Computed values

fcc gold
functional: WC
theoretical E_g: 0.00 eV
experimental value: band gap 0 eV (a metal, no gap)

LiSi2N3 in Cmc21
functional: HSEsol
theoretical E_g: 6.42 eV
experimental value: optical gap 6.4 eV (the energy of exciton creation, at an unstated temperature, by diffuse reflectance)

rubidium fluorosulfite in P21/m, +2% biaxial strain in the (001) plane
functional: HSE06@PBE
theoretical E_g: 5.76 eV

AlRh in C2/m
functional: DFT-PBE
theoretical E_g: 0.00 eV

Sb2S2Te in I4/mmm, at 4 GPa
functional: DFT-PBEsol
theoretical E_g: 0.00 eV

lanthanum aluminum oxide in Imma, +2% uniaxial strain along [001], other dimensions held
functional: DFT-PBEsol
theoretical E_g: 3.68 eV
experimental value: unstrained LaAlO3 (amorphous): band gap 5.6 eV

antifluorite potassium telluride
functional: PBEsol+SOC
theoretical E_g: 1.84 eV

MoV2TaSe6 in R3, +1.5% biaxial strain in the (0001) plane
functional: revTPSS
remark: doubtful
theoretical E_g: 0.00 eV

In4P3As in Amm2, +2% uniaxial strain along [001]
functional: DFT-PBE
theoretical E_g: 0.28 eV

HfTiO4 in Pc
functional: DFT-PBEsol
theoretical E_g: 2.86 eV
experimental value: HfTiO4 (orthorhombic, Pbcn): optical gap 3.42 eV (film, annealed, indirect allowed transition, XPS Hf:Ti 0.38:0.62, optical absorption)

tungstic oxide in Pm-3m
functional: HSE06@PBE
theoretical E_g: 2.17 eV
experimental value: WO3 (γ, monoclinic I): band gap 2.6 eV (298 K)

Cd6STe5 in Cm
functional: DFT-PBE
theoretical E_g: 0.43 eV

PtSSe in P21/m, on the lattice of HfSSe
functional: DFT (LDA)
theoretical E_g: 0.72 eV

Ti2LaKO6 in P4/mmm
functional: r2SCAN+rVV10
theoretical E_g: 2.22 eV

silver niobium oxide in R-3
functional: SCAN
theoretical E_g: 2.57 eV
experimental value: AgNbO3 (phase not stated): band gap 2.8 eV (approximate)

PbHfCa2O6 in P4/mmm
functional: TPSS
theoretical E_g: 1.00 eV